First-principles data

| Compound | Space group | System | Functional | Remark | Result | experiment |
|---|---|---|---|---|---|---|
| ZrSi2O6 | C222, no. 21 | at 3 GPa | PBEsol | - | cell volume per atom 16.7 A^3/atom | - |
| Ba7CaZr8O24 | Pm-3m, no. 221 | - | LDA | doubtful: it includes the strain energy of another functional's geometry | heat of formation -3.84 eV per atom | - |
| diamond-cubic Ge | Fd-3m | - | GFN1-xTB (tight binding) | without LO-TO splitting | maximum zone-center phonon frequency (no LO-TO splitting) 228 cm-1 | highest zone-centre phonon 300.7 cm⁻¹ (diamond, single crystal, 298 K, Raman scattering) |
| GeSb2Se4 | - | 2D slab, -2% biaxial strain in its plane | rev-vdW-DF2 | doubtful | VBM depth below vacuum 5.66 eV | - |
| NaH | Fm-3m | +1% biaxial strain in the (001) plane | PET-OMat-S (machine-learned potential) | - | cell volume per atom 14.3 A^3/atom | unstrained NaH (Fm-3m): volume 14.53 Å³/atom (diffraction) |
| Bi4SeS | P3m1, no. 156 | - | LDA | - | DOS near EF (about ±0.4 eV) 0.441 states/eV per atom | - |
| WReSe4 | P-6m2, no. 187 | - | PBE+D3(BJ) | - | mass density 9.745 g/cm3; mean NN distance 2.529 Å; lattice parameter a 3.258 Å; c-axis lattice parameter 12.71 Å; average distance from the W site to its 6 nearest neighbors 2.532 Å | - |
| Cu3TeS3Cl | R3m | - | PBEsol | - | directional harmonic mean hole mass ⟨1/mh*⟩⁻¹ 0.842 m_0 | - |
| ferroelectric LiTaO3 | R3c | +1.5% uniaxial strain along [11-20], other dimensions held | PBE | - | theoretical Eg^dir 3.751 eV | unstrained LiTaO3 (R3c): smallest direct gap 4.9 eV (298 K) |
| BaSrO20 | P422 | -2% uniaxial strain along [110] | PBE+D3(BJ) | - | DOS near EF (about ±0.4 eV) 0.583 states/eV per atom; E_strained − E_unstrained 0.750 meV atom⁻¹; axial stress under uniaxial loading (tensile positive) -0.714 GPa | - |
| WMoSe4 | P-6m2, no. 187 | +1.6% biaxial strain in the (0001) plane, other dimensions held | vdW-DF | - | theoretical energy band gap 0.78 eV | Mo0.5W0.5Se2 (monolayer, P63/mmc): optical gap 1.65 eV (monolayer, 12 K, photoluminescence) |
| TaTiGe2Si2 | F222, no. 22 | on the lattice of ZrTiGe2Si2 | PW91 | - | DOS near EF (about ±0.2 eV) 0.346 states/eV per atom | - |
| HfSSe | P3m1, no. 156 | +3% shear strain between [0001] and [1-100] | PBE+D3(BJ) | - | E_strained − E_unstrained 0.775 meV atom⁻¹; τ 0.346 GPa | - |
| Sn2S3Se | - | 2D slab | r2SCAN | - | theoretical Eg^dir 0.710 eV | - |
| ZrSSe | - | 2D slab | HSE06 | - | theoretical energy band gap 1.45 eV | - |
| BiSbSTe2 | Cm | - | PBEsol | doubtful: the gap is so narrow that the bands may be inverted | CBM effective mass 0.16 m_0 | - |
| ScBi2TiO6 | R3, no. 146 | -3% biaxial strain in the (0001) plane | r²SCAN+rVV10 | - | DOS near EF (about ±0.2 eV) 0.589 states/eV per atom | - |
| HfWC2 | R-3m, no. 166 | +2.4% biaxial strain in the (11-20) plane | PET-MAD-S 1.6 (machine-learned potential) | - | cell volume per atom 11.6 A^3/atom | - |
| Sc3InN4 | P-43m, no. 215 | - | rev-vdW-DF2 | doubtful | directional harmonic mean hole mass ⟨1/mh*⟩⁻¹ 3.562 m_0 | - |
| zinc blende InP | - | +1% biaxial strain in the (001) plane | PBEsol | - | mass density 4.748 g/cm3; mean NN distance 2.549 Å; shortest P–neighbor distance in the first coordination shell 2.549 Å; longest P–neighbour distance in the first coordination sphere 2.549 Å; perpendicular strain ε⊥ along the (001) normal -1.129 % | unstrained InP (cubic -43m, F-43m): density 4787 kg/m³ |
| InGa5P6 | Cm | +3% biaxial strain in the (001) plane | PBE | - | lattice parameter a 21.13 Å; b 4.064 Å; c-axis lattice parameter 6.747 Å; mass density 3.989 g/cm3; mean NN distance 2.420 Å; shortest P–neighbor distance in the first coordination shell 2.376 Å | - |
| HfNbS4 | - | 2D slab | PBEsol | - | E_vac − EF 5.46 eV | - |
| CaYPS | P4/mmm | -2.4% biaxial strain in the (100) plane | MACE-MPA-0 (machine-learned potential) | - | cell volume per atom 22.3 A^3/atom | - |
| GeSi4 | R3m | -1% biaxial strain in the (10-10) plane | mBJ | doubtful: the run may have ended in a false, metastable or unconverged electronic or spin state | theoretical energy band gap 1.12 eV | Si0.8Ge0.2 (alloy, amorphous): optical gap 1.62 eV (film, hydrogenated (a-Si1-xGex:H), glow discharge) |
| Ruddlesden–Popper Sr2FeO3F | - | +1% biaxial strain in the (001) plane | PBEsol | doubtful | DOS near EF (about ±0.4 eV) 0.241 states/eV per atom; spin polarization near the Fermi level -59.96 % | - |
| Zn4S2SeTe | P3m1, no. 156 | P3m1 order with 10% unlike pairs | PBEsol | - | ΔE relative to the P3m1 ordered structure (20% unlike pairs) -1.263 meV atom⁻¹ | - |
| NbMo2 | P-3m1, no. 164 | +1.5% shear strain between [1-100] and [0001] | PBE | - | lowest ω_opt(Γ) (< 0 if imaginary) 197.0 cm-1 | - |
| Sr5Ti4CrO15 | Cmmm, no. 65 | - | PBE+U | - | total magnetic moment per atom 0.09 Bohr magnetons per atom | - |
| GeO | Cmc21, no. 36 | at 4 GPa | rev-vdW-DF2 | - | theoretical Eg^dir 2.014 eV | - |
| face-centered cubic Pt | - | - | LDA | - | cell volume per atom 14.7 A^3/atom | volume 15.08 Å³/atom (diffraction) |
| Rb2NaAlF6 | Fm-3m | on the lattice of K2NaAlF6 | PBE | - | CBM effective mass 0.49 m_0 | - |
| ZrGe3O8 | C222, no. 21 | - | PBEsol | - | lattice parameter a 5.355 Å; b 9.565 Å; c-axis lattice parameter 5.371 Å; mass density 5.276 g/cm3; mean NN distance 1.915 Å | - |